Computed values

formula; symmetry; case; theory; remark; formation enthalpy [eV per atom]; experimental value
TiSnSe4; P2/m, #10; -; PET-OMat-S (machine-learned potential); doubtful: it includes the strain energy of another functional's geometry; -0.65; -
ferroelectric LiTaO3; R3c; -; r2SCAN; -; -2.95; formation enthalpy = -1416 kJ/mol (rhombohedral, powder, 298 K, oxide melt solution calorimetry with thermochemical cycle)
BaZrO3; Imma, #74; -; LDA; doubtful: it includes the strain energy of another functional's geometry; -3.67; BaZrO3 (Pm-3m): formation enthalpy = -1779.5 kJ/mol, or -3.6886 eV/atom (298 K)
Ni2Cu3Au3; P2/m, #10; -; PET-OMat-S (machine-learned potential); -; 0.02; -
In4TeSeS2; Pm; sheet, 1 layer; r2SCAN+D4; doubtful: it includes the strain energy of another functional's geometry; -0.60; -
chalcopyrite AgGaS2; I-42d; -; PBEsol; -; -0.52; formation enthalpy = -302.8 kJ/mol (298 K, EMF)
Janus PtSSe; -; sheet, layer number N = 1; PBEsol; doubtful: it includes the strain energy of another functional's geometry; -0.36; -
In2PSb; R3m, #160; -; revPBE+D3(BJ); doubtful: it includes the strain energy of another functional's geometry; 0.01; -
SnGeSi2O8; P1, #1; -; SCAN; doubtful: it includes the strain energy of another functional's geometry; -2.33; -
Hf3ZrS5Se3; Pm, #6; -; LDA; doubtful: it includes the strain energy of another functional's geometry; -1.55; -
TiVSi4; Amm2, #38; -; rev-vdW-DF2; doubtful: it includes the strain energy of another functional's geometry; -0.41; -
CoRh2Al3; P-3m1; -; SevenNet-0 (machine-learned potential); -; -0.95; -
In2SeS; R3m; sheet, 1 layer; r2SCAN+D3(BJ); -; -0.65; -
MgCdGe2As4; I-4, #82; -; SevenNet-0+D3(BJ) (machine-learned potential); -; -0.15; -
cementite-type Pd3P; -; -; PBE; doubtful: it includes the strain energy of another functional's geometry; -0.41; -
theta-Al2O3; -; -; r2SCAN; -; -3.35; Al2O3 (rhombohedral, R-3c): formation enthalpy = -1675.7 kJ/mol (298 K)